Calculated properties

Compound	Space group	Case	Theory	Remark	Result	expt.
Ru6ScP4	P-6m2, hexagonal	-	MS-B86bl	-	volume 14 Å^3/atom	-
molybdenum diphosphide	C2/m, monoclinic	-	GGA-PBEsol	-	electronic DOS in a window of about ±0.2 eV centered on the Fermi energy 0.221 states/eV per atom; arithmetic mean of the Voigt and Reuss shear moduli 126.2 GPa; VRH-averaged elastic modulus E 311.4 GPa; isotropic Poisson ratio (VRH) 0.234; polycrystalline longitudinal sound velocity 7.714 km s⁻¹; transverse acoustic velocity vT in polycrystalline form 4.545 km s⁻¹	-
Mo3NbC2N2	P-3m1, trigonal	-	DFT-LDA	doubtful: it includes the strain energy of another functional's geometry	formation enthalpy -0.7 eV atom⁻¹	-
ordered Mg0.4Hg0.4Zn0.2S	R3m, rhombohedral	-2.25% (11-20) biaxial strain	HSE	-	lattice parameter c 48.47 Å; mass per unit volume 4.901 g/cm^3; mean nearest-neighbour distance 2.429 Å; shortest Mg nearest-neighbour distance 2.421 Å; longest Mg bond length in the first coordination shell 2.447 Å; lattice strain Δd/d0 of the (11-20) planes 2.252 %	-
Pd2YAl	P4/mmm, tetragonal	-	DFT-LDA	-	computed energy band gap 0.0 eV	-
LuTaN2	P63/mmc	-	r²SCAN	-	electronic DOS in a window of about ±0.2 eV centered on the Fermi energy 0.012 states/eV per atom	-
RbMgTlF4	I4mm	+2.4% biaxial strain in the (001) plane	r²SCAN	doubtful: two programs disagree under PBEsol	longest Tl bond length in the first coordination shell 2.947 Å	-
IrNaTe2	P6_3/mmc, hexagonal	-1.5% (0001) biaxial strain	HSE	without LO-TO splitting	ω_max(Γ) 199 cm⁻¹	-
ordered Hf0.25Zr0.75F2	R3m, rhombohedral	-	v2-sregTM	-	electron effective mass 0.98 m0	-
NiCuZnAl	F-43m	-	GGA-PBEsol	without LO-TO splitting	ω_max(Γ) 299 cm⁻¹	-
TiWC	P-3m1, trigonal	-	PET-MAD-S 1.6 (machine-learned potential)	without LO-TO splitting	ω_max(Γ) 656 cm⁻¹	-
GeSiC	P3m1, trigonal	-	GFN1-xTB (tight binding)	-	electronic DOS in a window of about ±0.2 eV centered on the Fermi energy 0.183 states/eV per atom	-
Pd2MgCu3	P4/mmm	-	PET-OMAD-S (machine-learned potential)	doubtful: the cell is unstable against strain in DFT	elastic stiffness coefficient c11 114.0 GPa; elastic stiffness coefficient c12 140.3 GPa; elastic stiffness coefficient c13 112.2 GPa; elastic stiffness coefficient c33 156.4 GPa; elastic stiffness coefficient c44 82.76 GPa	-
CoFeNbSi	F-43m, cubic	-	BEEF-vdW	-	formation enthalpy -0.4 eV atom⁻¹	-
AlCa3O	Pm-3m, cubic	+0.5% uniaxial strain parallel to [110]	HSE03	-	electronic DOS in a window of about ±0.2 eV centered on the Fermi energy 0.543 states/eV per atom	-
Ga3AgAs2Te2	P-4m2, tetragonal	-	HISS	-	computed minimum direct band gap 1.116 eV; hole eff. mass (directional harmonic avg.) 0.211 m0	-
CoCuSn2	P-3m1	-	MACE-MPA-0 (machine-learned potential)	-	maximum zone-centre phonon frequency ω_max of the modelled cell 209.4 cm⁻¹	-
Ga4Mn	Pnnm, orthorhombic	-	GGA-PBEsol	not the ground state	mass per unit volume 6.483 g/cm^3; mean nearest-neighbour distance 2.494 Å; lattice parameter a 5.773 Å; lattice parameter b 7.057 Å; lattice parameter c 4.198 Å; average Ga-site bond length (first coordination sphere) 2.579 Å	-
indium monosulfide	R-3m, rhombohedral	-3% (0001) biaxial strain	B1WC	-	computed energy band gap 2.2 eV	unstrained InS (orthorhombic, Pnnm): band gap = 2.11 eV (single crystal, 10 K, optical absorption)
Al3Ta2Si	Fmmm, orthorhombic	-	HSE	-	softest optical mode frequency at q = 0 (negative if unstable) 77.24 cm⁻¹	-
BiTaLi2O6	R3, rhombohedral	+1% (0001) biaxial strain	DFT-LDA	-	computed minimum direct band gap 1.740 eV	-
CN	Pnnm, orthorhombic	+1% axial strain along [010] at fixed cross-section	HSE	without LO-TO splitting	ω_max(Γ) 1395 cm⁻¹	unstrained CN (Pbca): highest zone-centre phonon = 2340 cm⁻¹ (20 K, Raman spectroscopy)
PtCaGeSi2	I4mm, tetragonal	-	HSE	-	computed energy band gap 0.0 eV	-
ZrSi2O6	C2/m, monoclinic	-	GGA-PBEsol	-	Debye temperature from elastic constants 804.9 K	-